[r2SCAN+D3(BJ)] monoclinic Ga₃In₃SSe₅ (Cm, monoclinic), +0.5% equibiaxial strain in (001): longest distance from S to its first shell of neighbours = 2.392 Å, strain normal to the (001) plane = -0.205 %
[HSE] CoNiSn2 (P-3m1): calculated band gap = 0.00 eV
[GGA-PBEsol] cubic Au₄SrSb (F-43m, cubic): formation energy = -0.41 eV per atom
[HISS] rhombohedral Tl₄CdP₄S (R3m, rhombohedral), at p = 1.5 GPa: volume = 25.7 Å³ per atom
[GGA-PBEsol] rhombohedral ordered Zn₀.₅Hg₀.₅TiO₃ (R3, rhombohedral) (remark: doubtful: the cell and its end members may not have kept one structure): energy of mixing from ZnTiO3 and HgTiO3 in the R-3 structure = 15.57 meV/atom
[PET-OMAD-S (machine-learned potential)] Sr2MgAlIn2 (Cm), +1.5% uniaxial strain along [010]: energy relative to the unstrained cell = 0.814 meV/atom, uniaxial stress, positive in tension = 0.860 GPa
[r²SCAN] orthorhombic NiNb₅ (Cmmm, orthorhombic), -2% equibiaxial strain in (001): volume = 16.5 Å³ per atom; vs expt.: unstrained NiNb5 (Fd-3m): volume 16.44 Å³/atom (diffraction)
[vdW-DF3-opt2] monoclinic ordered YInSe₂.₅S₀.₅ (Cm, monoclinic): calculated band gap = 0.43 eV